First-principles data

| compound | symmetry | case | theory | remark | computed electronic band gap [eV] | observed |
|---|---|---|---|---|---|---|
| AlAuF₆ | R3̄, No. 148 | - | DFT-PBEsol | doubtful: a missing or small moment may come from starting with too little spin, or none | 0.0 | - |
| Mg₂HgS₂Te | Cm, No. 8 | - | DFT-HSE06 | - | 1.9 | - |
| magnesium acetylide | P4₂/mnm, No. 136 | +1.5% biaxial strain in the (100) plane | DFT-HSE06 | - | 3.9 | - |
| TiCu2Al5 | I4/mmm | - | HSE12 | - | 0.0 | - |
| Mg3Hg4Se2Te5 | R3m | +1.6% uniaxial strain along [0001] | DFT-HSE06 | - | 0.5 | - |
| FeCoIn | P3m1, No. 156 | - | SOGGA11 | - | 0.0 | - |
| silver aluminum oxide | P6₃/mmc, No. 194 | - | DFT-PBEsol | - | 1.6 | AgAlO2 (Pna21): band gap 2.95 eV (powder) |
| SbAs₅S₃Se₆ | Cm, No. 8 | +1.5% uniaxial strain along [100] | HSEsol | - | 0.9 | - |
| BaCaPb | Pnma, No. 62 | at 3 GPa | DFT-HSE06 | - | 0.6 | - |
| Mo₃Co₃Al₂ | R32, No. 155 | - | DFT-HSE06 | - | 0.0 | - |
| Fe₃Pt₁₂Al | P4/mmm, No. 123 | +1.5% biaxial strain in the (001) plane | DFT-HSE06 | - | 0.0 | - |
| LaAgTiO₄ | P4/nmm, No. 129 | at 9 GPa | DFT-HSE06 | - | 3.3 | - |
| manganese(III) sulfide | R3̄c, No. 167 | at 3 GPa | DFT-HSE06 | - | 0.0 | - |
| ZrPdSi | P6₃mc, No. 186 | - | rSCAN | - | 0.0 | - |
| TlRbSn₂O₃ | R3̄m, No. 166 | - | rSCAN | - | 0.9 | - |
| Nb3GaC2 | P63/mmc | - | DFT-PBEsol | - | 0.0 | - |